Calculations on K2AcLuSe4 (No. 10) with r²SCAN (remark: without LO-TO splitting) yield a maximum zone-center phonon frequency (no LO-TO splitting) of 164 cm⁻¹. Calculations on In2Al2PSb3 (No. 160) with GGA-PBEsol (remark: without LO-TO splitting) yield a maximum zone-center phonon frequency (no LO-TO splitting) of 404 cm⁻¹. Calculations on post-perovskite MgGeO3 (Cmcm) (-1% biaxial strain in the (100) plane) with HSE12 yield a calculated lowest direct bandgap of 5.444 eV. In experiments on unstrained MgGeO3 (Pbca), the optical gap is 5.68 eV (polycrystal, 295 K, diffuse reflectance). With r²SCAN, we obtain for AlInN2 (P-4m2) (+3% uniaxial strain along [100], other dimensions held) a mean NN distance of 1.992 angstrom, a shortest N–X distance (X in the first shell) of 1.928 angstrom and a longest N–neighbour distance in the first coordination sphere of 2.166 angstrom. Calculations on BiSeBr (P21/m) with GGA-PBEsol yield a calculated lowest direct bandgap of 1.544 eV. As measured, BiSeBr (Pnma) has a smallest direct gap of 1.54 eV (film, room-temperature photoluminescence peak). Calculations on OsOI2 (No. 71) with rVV10 yield a cell volume per atom of 25 Å³ per atom. Calculations on K2TaBiO6 (No. 225) with HSE yield a calculated lowest direct bandgap of 2.378 eV. With GGA-PBEsol, we obtain for CuHg2ScSe4 (No. 82) an average electron effective mass of 0.18 m_0. Calculations on Sr2CdSn3 (No. 8) with rev-vdW-DF2 yield an E_form of -0.5 eV per atom. With PBEsol0, we obtain for spinel nickel orthogermanate a calculated band gap of 4.5 eV. With MACE-MPA-0 (machine-learned potential), we obtain for LaY2LuO6 (No. 156) a cell volume per atom of 14 Å³ per atom. Calculations on ordered Cd0.8Hg0.2Te (No. 44) with r2SCAN+D4 yield a calculated lowest direct bandgap of 0.772 eV. As measured, Cd0.8Hg0.2Te (alloy, F-43m) has a band gap of 1.05 eV (300 K, optical transmission). Calculations on NaBeP (P-6m2) with PET-MAD-S 1.6 (machine-learned potential) yield an E_form of -0.6 eV per atom. With GGA-PBEsol, we obtain for lithium zinc phosphide (No. 186) an average electron effective mass of 0.21 m_0. With HSE12s, we obtain for Ag2NiSn (No. 123) a calculated band gap of 0.0 eV. With HSE, we obtain for Cd3Zn2Se2Te3 (No. 160) a calculated band gap of 1.2 eV. Calculations on Al2CS (No. 122) with GGA-PBEsol yield a modulus of rigidity (Hill average) of 67.12 GPa, a VRH Young's modulus of 169.0 GPa, a c11 of 174.4 GPa, a c12 of 85.62 GPa and a c13 of 90.47 GPa. With QSGW, we obtain for YAlN2 (No. 156) a calculated lowest direct bandgap of 4.197 eV. Calculations on Ga3P2As (No. 156) (-2.25% biaxial strain in the (0001) plane, other dimensions held) with WC yield a calculated band gap of 1.1 eV. With GGA-PBEsol, we obtain for Ti2TaBi (No. 123) an E_form of -0.1 eV per atom. Calculations on YPdP (No. 194) with PBEsol+SOC (remark: doubtful) yield an electronic DOS in a window of about ±0.2 eV centered on the Fermi energy of 0.374 states/eV per atom. Calculations on YHSSe (No. 11) with GGA-PBEsol yield an average electron effective mass of 0.99 m_0. Calculations on 2H-germanium (+1.2% biaxial strain in the (11-20) plane) with vdW-DF3-opt2 yield a lowest Γ-point phonon frequency excluding acoustic modes (imaginary reported as negative) of 34.74 cm⁻¹. With SCAN+rVV10, we obtain for PbMg5Se6 (No. 12) a cell volume per atom of 22 Å³ per atom.